Computed values

Task: estimate the optPBE-vdW result for monoclinic BaSrMg₄Ti₄O₁₄ [Cm].
Answer: computed energy band gap 1.09 eV

Q: What does PBEsol give for monoclinic ZnHgTe₂ [Cm]?
A: The average volume per atom is 31.3 Å³ per atom.

Task: estimate the r2SCAN result for the tetragonal Ba₂TeH₂(101) surface [I4/mmm] (12.4 Å thick).
Answer: ionization energy 2.77 eV

Task: estimate the PET-OMat-S (machine-learned potential) result for I substituting for Te (site 1 of 3) in Ca6SeTe5 [C2/m] (1 in 20).
Answer: ΔE_sub 0.26 eV

Task: estimate the HSE06 result for the orthorhombic MoPt₂(110) surface [Immm] (13.5 Å thick).
Answer: vacuum work function 5.28 eV

Task: estimate the LDA result for substitutional Pt on the Pb site in clausthalite (lead selenide) (dopant: Pt, 3.7%).
Answer: total spin moment per cell 1.998 Bohr magnetons and highest spin magnetic moment among all atomic sites 0.652 Bohr magnetons

Q: What does HSE06 give for the orthorhombic YCo₂AlC(100) surface [Cmcm] (3.8 Å thick)?
A: The vacuum work function is 3.87 eV.

Task: estimate the PBEsol result for trigonal Ni₉Pb₂Ge [P3̄m1].
Answer: formation energy from the elements -0.01 eV atom⁻¹

Task: estimate the PBEsol result for the (112̄0) face of rhombohedral potassium hexafluoroplatinate(V) [R3̄m] (3.8 Å thick).
Answer: vacuum work function 7.95 eV

Task: estimate the HSE06 result for the tetragonal TiTaMoAl(110) surface [P4mm] (11.5 Å thick).
Answer: vacuum work function 4.90 eV

As measured, ZnO (P63mc) has an electron affinity of 4.38 eV ((11-20) face).
Q: What does r2SCAN give for the (11-20) surface of ZnO [R3m] (6.4 Å film)?
A: The CBM depth below vacuum is 4.34 eV.

Q: What does Stillinger-Weber (force field) give for HgZn4STe4 [R3m]?
A: The stiffness matrix element C44 is 20.50 GPa, the isotropic Poisson ratio (VRH) is 0.340, the aggregate compressional wave velocity VP is 3.821 km s⁻¹, the polycrystalline transverse sound velocity is 1.879 km s⁻¹ and the Debye characteristic temperature from elastic data is 208.6 K.

Q: What does PBEsol give for the orthorhombic ruthenium monoboride(100) surface [Immm] (4.3 Å thick)?
A: The surface energy is 2.96 J/m².

Task: estimate the PBEsol result for tetragonal Fe₆CoPd₃Ni₂ [P4mm].
Answer: DOS within ~0.4 eV of EF 0.862 states/eV per atom, spin polarization P close to the Fermi level -55.45 %, Voigt–Reuss–Hill shear modulus 85.65 GPa, VRH Young's modulus 224.9 GPa, stiffness matrix element C11 327.3 GPa and stiffness matrix element C12 86.73 GPa

Q: What does r²SCAN+SOC give for HfPd5In4 [P4/mmm]?
A: The DOS within ~0.2 eV of EF is 0.332 states/eV per atom.

Q: What does optB86b-vdW give for the (110) surface of Sn4BiTe5 [I4/m] (21.1 Å film) (remark: doubtful: it includes the strain energy of another functional's geometry)?
A: The surface energy is 0.43 J/m².